Computed values

r2SCAN+D3(BJ)-ATM run on SrTiP₂O₈ [C2/c] finished: theoretical largest energy gap near the Fermi level = 3.286 eV, theoretical E_gap (HOMO-LUMO) = 3.286 eV [measured: SrTiP2O8 (phase not stated): optical gap 3.6 eV (UV absorption edge, UV-Vis absorption)]
PBEsol run on A-La₂O₃, Br_O defect (4-fold site), sublattice concentration 1/27 finished: theoretical largest energy gap near the Fermi level = 3.401 eV, theoretical E_gap (HOMO-LUMO) = 0.000 eV [measured: undoped La2O3 (P-3m1): band gap 5.4 eV (single crystal, optical absorption edge)]
HSE06 run on Ba₂Ta₂O₇ [C2/m], V_O⁰ defect (site 3 of 3), 33-atom host supercell finished: theoretical largest energy gap near the Fermi level = 3.257 eV, theoretical E_gap (HOMO-LUMO) = 2.669 eV
WC run on beta-CaB₂H₈ [P4₂/m], Hᵢ⁰ defect, 44-atom host supercell finished: theoretical largest energy gap near the Fermi level = 2.928 eV, theoretical E_gap (HOMO-LUMO) = 0.000 eV